Calculated properties

Compound & Symmetry & System & Theory & Remark & Result & experiment \\
\hline
PdCsCl$_{3}$ & Ibam & - & HSE06 & - & calculated E$_{g}$^dir 3.07 eV & - \\
YSCl & Pmmn & - & HSE06 & - & calculated electronic band gap 3.90 eV & - \\
Cu$_{2}$SrGeS$_{4}$ & Ama2 & - & PBE & - & magnetic moment 0.00 μ_B/atom & - \\
Pd3CuZn2 & P4/mmm & - & r2SCAN & - & magnetic moment 0.00 μ_B/atom & - \\
NaCo3O6·2H2O & C2/m & - & r2SCAN+U & - & largest atomic magnetic moment 1.05 Bohr magnetons; μ_0M_s 0.00 T; FM stabilisation energy against the most favourable competing order -22 meV per magnetic atom & - \\
LuRbSe$_{2}$ & R-3m & - & DD-r2SCANH with spin-orbit coupling & - & DD-r2SCANH minimum direct gap minus fundamental gap 0.88 eV & - \\
GeS$_{2}$Br$_{6}$F$_{6}$ & Pa-3 & - & r2SCAN+D4 & - & ΔH$_{f}$ -1.15 eV/atom & - \\
CsCuThC$_{3}$N$_{6}$ & P6$_{3}$ & - & r2SCANh & - & atomic volume 16.9 Å^3/atom & - \\
PbY & I4$_{1}$/amd & - & r2SCAN & - & ΔH$_{f}$ -0.66 eV/atom & - \\
AgTlO$_{2}$ & R-3m & - & r2SCAN & - & ρ 8.78 g/cm3; energy above the lowest-energy combination of other phases -8 meV atom⁻¹; cohesive energy 3.21 eV/atom; DOS at the Fermi level 0.13 per eV per atom & - \\
Ag$_{2}$F$_{5}$ & P4/m & - & r2SCAN & - & atomic volume 18.5 Å^3/atom & Ag2F5 (P-1): volume 13.96 Å³/atom (diffraction) \\
BaPtSi3 & I4mm & - & r2SCAN & - & shear modulus 58 GPa; modulus of elasticity 145 GPa & - \\
AlLiC & P4/nmm & - & HSE06 & - & calculated electronic band gap 2.33 eV & - \\
HfZnN$_{2}$ & P6$_{3}$mc & - & DD-r2SCANH with spin-orbit coupling & - & DD-r2SCANH minimum direct gap minus fundamental gap 0.65 eV & - \\
MoWC & Pca2$_{1}$ & - & r2SCAN & - & atomic volume 12.4 Å^3/atom & - \\
YFeF6 & R-3 & - & r2SCAN+U & - & ρ 3.41 g/cm3; energy above the lowest-energy combination of other phases 57 meV atom⁻¹ & - \\
Pt$_{3}$V & P6$_{3}$/mmc & spin-restricted & PBE & - & atomic volume 15.0 Å^3/atom & Pt3V (Pm-3m): volume 14.59 Å³/atom (diffraction) \\
AlNi$_{2}$NaO$_{6}$ & Cm & spin-restricted & r2SCAN+rVV10 & - & ρ 4.42 g/cm3; cohesive energy 4.88 eV/atom & - \\
CoYbC$_{2}$ & Amm2 & - & the Hubbard-I limit (on PBEsol, with multiplets scaled to measurement) & - & f-ion valence in the Hubbard-I approximation 3; VB → f electron transfer energy in the Hubbard-I limit 1.0 eV & - \\
Fe$_{3}$MgO$_{6}$ & R3 & - & r2SCAN+U & - & largest atomic magnetic moment 3.90 Bohr magnetons; μ_0M_s 0.47 T; FM stabilisation energy against the most favourable competing order -148 meV per magnetic atom & - \\
Sr2Eu2Sb2O & I4/mmm & - & r2SCAN & the magnetic order is undecided & largest atomic magnetic moment 6.66 Bohr magnetons; μ_0M_s 0.79 T; magnitude of the spin polarisation of the Fermi-level density of states 97 %; FM stabilisation energy against the most favourable competing order 0.0 meV per magnetic atom & - \\
Zn$_{2}$BaSb$_{2}$ & Pnma & - & r2SCAN & - & atomic volume 27.9 Å^3/atom & - \\
perovskite NaSbO3 & Pnma & - & r2SCAN & - & magnetic moment 0.00 μ_B/atom & - \\
BeSrSi & P-6m2 & - & r2SCAN & - & B$_{0}$ 59 GPa & - \\
YCo3Ni2 & P6/mmm & - & PBEsol & - & atomic volume 13.1 Å^3/atom & - \\
Zr8Fe3Sb & P422 & - & PBE & - & ρ 7.05 g/cm3; energy above the lowest-energy combination of other phases 70 meV atom⁻¹; cohesive energy 5.81 eV/atom; DOS at the Fermi level 1.12 per eV per atom & - \\
GaAuMg & P-62m & - & PBE & - & B$_{0}$ 73 GPa & - \\
Mg$_{2}$LuYb & Fm-3m & - & r2SCAN & - & ΔH$_{f}$ -0.06 eV/atom & - \\
Li$_{4}$N$_{3}$Cl$_{3}$ & C2/m & - & r2SCAN & - & ΔH$_{f}$ -1.29 eV/atom & - \\
matlockite-type barium chlorofluoride & P4/nmm & - & r2SCAN0 & - & calculated electronic band gap 7.88 eV & - \\
NaCuSe & P4/nmm & - & optB86b-vdW & - & ΔH$_{f}$ -0.61 eV/atom & - \\
BeTiN2 & C2/m & - & r2SCANh & - & ΔH$_{f}$ -1.43 eV/atom & - \\